Computed values

Task: estimate the DFT (PBE) result for a neutral H interstitial in SrN2 [I4/mmm] (24-atom cell, N-rich).
Answer: defect formation energy 0.76 eV

Q: What does PBE+D3(BJ) give for a 2D slab of monoclinic TiSn2S6 [C2/m] (2-layer)?
A: The electron affinity is 5.87 eV.

Q: What does DFT (r2SCAN) give for hexagonal HfMoN2 [P-6m2]?
A: The lattice constant a is 2.984 Å, the lattice constant c is 5.576 Å, the density is 11.68 g/cm³, the mean distance to the nearest neighbour is 2.194 Å and the mean distance from Mo to its 6 nearest neighbours is 2.171 Å.

Task: estimate the MACE-MPA-0 (machine-learned potential) result for Mg3Cd3SeTe5 [P3m1].
Answer: shear modulus (Hill average) 11.96 GPa, Young's modulus (Hill average) 32.16 GPa, elastic constant C11 51.73 GPa, elastic constant C12 28.48 GPa, elastic constant C13 22.70 GPa and elastic constant C33 58.57 GPa

Q: What does DFT (PBE) give for hexagonal YMn6Sn5Ge [P-6m2]?
A: The volume is 17.3 Å³/atom.

Task: estimate the DFT (PBEsol) result for a 2D slab of Pt2SeSTe2 (remark: doubtful).
Answer: ionization energy 5.91 eV

Q: What does WC give for a (110) slab of cubic ZnS (9.5 Å thin film)?
A: The ionization energy is 6.02 eV.
In experiments on it, the ionisation energy is 7.5 eV ((110) face, photoemission).

Q: What does DFT (PBEsol) give for a (010) slab of orthorhombic SiGe3 [Imm2] (H-terminated 6.5 Å slab)?
A: The ionization energy is 4.51 eV.

Q: What does PET-OMat-S (machine-learned potential) give for Si2GeSn [R3m]?
A: The volume is 24.7 Å³/atom.

Q: What does PET-OMat-S (machine-learned potential) give for a (100) slab of monoclinic TaAsP [C2/m] (8.0 Å thin film)?
A: The surface energy is 1.20 J/m2.

Task: estimate the DFT-LDA result for a (110) slab of alpha-CuInSe2 (8.3 Å thin film).
Answer: calculated smallest direct gap 0.531 eV
As measured, bulk CuInSe2 (chalcopyrite, I-42d) has a band gap of 1.01 eV (quoted experimental gap-composition relation).

Task: estimate the MACE-MPA-0 (machine-learned potential) result for a neutral O vacancy (V_O) (next to 1 Ge and 2 Si) in monoclinic GeSiO4 [P21/c] (36-atom cell, chemical potentials of the pure elements).
Answer: defect formation energy 5.28 eV

Q: What does DFT (PBE) give for a neutral Al vacancy (V_Al) (site 2 of 2) in rhombohedral LuGaAl2O6 [R3] (calculated in a cell of 40 atoms)?
A: The calculated widest gap near the Fermi level is 3.571 eV and the calculated gap between filled and empty levels is 0.237 eV.

Task: estimate the revPBE result for monoclinic In2Al3Ga5N10 [Pm] (remark: doubtful: it includes the strain energy of another functional's geometry).
Answer: energy of mixing from InAl4N5 and InGa4N5 in the R-3m structure 20.69 meV/atom

Q: What does DFT (r2SCAN) give for N at the C position (N_C) (next to 1 Si and 3 Ti) in hexagonal TiSi2C3 [P63mc] (x_N = 5.56%)?
A: The lattice constant a is 3.140 Å, the lattice constant c is 15.71 Å, the mean distance from the doped site to its 4 nearest neighbours is 1.941 Å and the change in volume per atom is -0.513 %.

Q: What does DFT (PBE) give for a neutral Au-on-Zn antisite (next to 2 Al, 4 Au and 4 Zn) in Au4Al5Zn3 [P-42m] (24-atom cell)?
A: The mean outward shift of the defect site's first shell of neighbours is 0.010 Å and the largest shift of a host atom is 0.081 Å.

Q: What does DFT-LDA give for monoclinic TaHfSe4 [P2/m]?
A: The calculated band gap is 0.00 eV.

Task: estimate the DFT (PBEsol) result for a (11-20) slab of rhombohedral Zr2IrAuSn2 [R3m] (9.0 Å thin film).
Answer: work function 4.20 eV

Q: What does r2SCAN+D3(BJ) give for monoclinic HfVS4 [C2/m]?
A: The net moment is 0.17 μB/atom.

Task: estimate the GFN1-xTB (tight binding) result for monoclinic In2PAs [Cm].
Answer: volume 27.3 Å³/atom

Q: What does DFT (PBE) give for a (11-20) slab of WC-type NbN (8.9 Å thin film)?
A: The density of states within about 0.2 eV of the Fermi level is 0.556 states/eV per atom.

Q: What does rev-vdW-DF2 give for Cr at the W position (Cr_W) in hexagonal WMoSe4 [P-6m2] ((0001)-oriented, in-plane biaxial strain of +2.4%, 1 of 4 sites doped) (remark: doubtful)?
A: The substitution energy is 0.41 eV.

Task: estimate the DFT (PBE) result for a (010) slab of orthorhombic PtGe2 [Pnnm] (12.6 Å thin film).
Answer: density of states within about 0.2 eV of the Fermi level 0.445 states/eV per atom

Task: estimate the DFT (PBE) result for the (010) surface of IrNiSi2 [Pmc21] (11.9 Å film).
Answer: calculated band gap 0.00 eV